Cs2HgSe2 (space group #12)
functional: DFT-PBEsol
calculated band-gap energy: 1.59 eV
experiment: Cs2HgSe2 (Pbam): optical gap 3.0 eV (at an unstated temperature, by diffuse reflectance, on a powder)

Fe7Co (space group #139)
functional: DFT-PBEsol
transverse sound velocity v_t of the polycrystalline aggregate: 3.426 km s⁻¹
Debye temperature from elastic wave velocities: 512.5 K

YMn2Co2 (space group #139), (110) biaxial strain, ε = -1%
functional: DFT-PBEsol
remark: doubtful
net magnetic moment μ: 0.00 μB per atom

AgAlO2 (space group Pna21), +1% biaxial strain in the (001) plane
functional: DFT-r2SCAN
median optical transition energy: 8.388 eV
strain energy per atom: 0.936 meV per atom
mean in-plane stress (negative in compression): 1.363 GPa

YCoGa5 (space group #123)
functional: r²SCAN+rVV10
DOS within ~0.2 eV of E_F: 0.245 states/eV per atom

Ti4CoCu8Al3 (space group #123), pressure: 8 GPa
functional: DFT-r2SCAN
volumetric strain: -4.955 %

ordered Sn0.5Si3.5C (space group #8), (001) biaxial strain, ε = -1.6%
functional: DFT-r2SCAN
calculated band-gap energy: 0.00 eV

Sr4Ca2SnGeSe8 (space group C2/m)
functional: DFT-r2SCAN
shortest Sn nearest-neighbour distance: 3.027 angstrom
d_max from Sn to its first coordination shell: 3.029 angstrom